Calculated properties

Pb2CdS2Se in Cm, +1% biaxial strain in the (001) plane by DFT (PBEsol) (remark: without LO-TO splitting) -> highest zone-center phonon 251 cm⁻¹
CrAu8 in I4/mmm by r2SCAN meta-GGA (remark: without LO-TO splitting) -> highest zone-center phonon 176 cm⁻¹
silver aluminum sulfide in P4$_{2}$/m, No. 84, keeping the AgAlSe$_{2}$ lattice by r2SCAN meta-GGA (remark: without LO-TO splitting) -> highest zone-center phonon 496 cm⁻¹
Pb$_{3}$MgS$_{4}$ in Amm2, No. 38 by r2SCAN meta-GGA (remark: without LO-TO splitting) -> highest zone-center phonon 312 cm⁻¹
CdMg$_{3}$Se$_{4}$ in Pmm2, No. 25 by SG4 (remark: without LO-TO splitting) -> highest zone-center phonon 306 cm⁻¹
CaCo$_{2}$Si$_{2}$ in I4/mmm, No. 139, under biaxial strain of +2.4% in the (001) plane, other dimensions fixed by DFT (PBEsol) (remark: without LO-TO splitting) -> highest zone-center phonon 374 cm⁻¹
cubic Laves phase TiCo$_{2}$, under +3.6% shear between [001] and [110] by HSE06 hybrid DFT (remark: without LO-TO splitting) -> highest zone-center phonon 391 cm⁻¹
Nb$_{2}$Pt in I4/mcm, No. 140, at 9 GPa by r2SCAN meta-GGA (remark: without LO-TO splitting) -> highest zone-center phonon 283 cm⁻¹
CsLiCu2Br4 in I222, +1% uniaxial strain along [100] by r2SCAN meta-GGA (remark: without LO-TO splitting) -> highest zone-center phonon 305 cm⁻¹
AgPSe in Pnma by PET-OMAD-S (machine-learned potential) (remark: without LO-TO splitting) -> highest zone-center phonon 419 cm⁻¹
Hf$_{4}$NiZn in Cmmm, No. 65 by MACE-MPA-0 (machine-learned potential) (remark: without LO-TO splitting) -> highest zone-center phonon 161 cm⁻¹
Cs2NaIrCl6 in Fm-3m, -0.8% uniaxial strain along [110] by r2SCAN meta-GGA (remark: without LO-TO splitting) -> highest zone-center phonon 328 cm⁻¹
SnPbAuI$_{7}$ in P1, No. 1 by DFT (PBEsol) (remark: without LO-TO splitting) -> highest zone-center phonon 187 cm⁻¹
chalcopyrite silver gallium sulfide, +3% equibiaxial strain in (110) by DFT-LDA (remark: without LO-TO splitting) -> highest zone-center phonon 347 cm⁻¹; vs experimental value: unstrained AgGaS2 (I-42d): highest zone-centre phonon = 368 cm⁻¹ (a transverse E mode)
dihafnium sulfide in P6$_{3}$/mmc, No. 194, [11$\bar{2}$0] axis strained uniaxially by +1.2% by DFT (PBEsol) (remark: without LO-TO splitting) -> highest zone-center phonon 325 cm⁻¹
Rb$_{2}$K$_{2}$CdP$_{2}$ in R$\bar{3}$m, No. 166 by DFT (PBEsol) (remark: without LO-TO splitting) -> highest zone-center phonon 341 cm⁻¹
Cu$_{2}$CdSnTe$_{4}$ in I$\bar{4}$2m, No. 121, [001] axis strained uniaxially by +1.6% by BEEF-vdW (remark: without LO-TO splitting) -> highest zone-center phonon 171 cm⁻¹; vs experimental value: unstrained Cu2CdSnTe4 (I-42m): highest zone-centre phonon = 196 cm⁻¹ (powder, Raman)
SrMgZrPt$_{2}$ in I$\bar{4}$m2, No. 119 by HSE06 hybrid DFT (remark: without LO-TO splitting) -> highest zone-center phonon 297 cm⁻¹
HfPbSe$_{3}$Te in P3m1, No. 156, under biaxial strain of +2.4% in the (0001) plane, other dimensions fixed by rVV10 (remark: without LO-TO splitting) -> highest zone-center phonon 172 cm⁻¹
Mg$_{6}$AuZn in I4/mmm, No. 139 by DFT (PBEsol) (remark: without LO-TO splitting) -> highest zone-center phonon 246 cm⁻¹
BeHg$_{4}$Se$_{5}$ in I$\bar{4}$, No. 82, +1% equibiaxial strain in (001) by DFT (PBEsol) (remark: without LO-TO splitting) -> highest zone-center phonon 444 cm⁻¹
BAl$_{2}$P$_{3}$ in Immm, No. 71 by DFT (PBEsol) (remark: doubtful: it relaxed to a cell whose proportions differ from the given one's by over 8%; without LO-TO splitting) -> highest zone-center phonon 385 cm⁻¹
CrCu$_{5}$ in Cmmm, No. 65 by DFT (PBEsol) (remark: not the ground state; without LO-TO splitting) -> highest zone-center phonon 269 cm⁻¹
Li$_{2}$GeMoN$_{4}$ in I$\bar{4}$, No. 82, +1% equibiaxial strain in (001) by DFT (PBEsol) (remark: without LO-TO splitting) -> highest zone-center phonon 911 cm⁻¹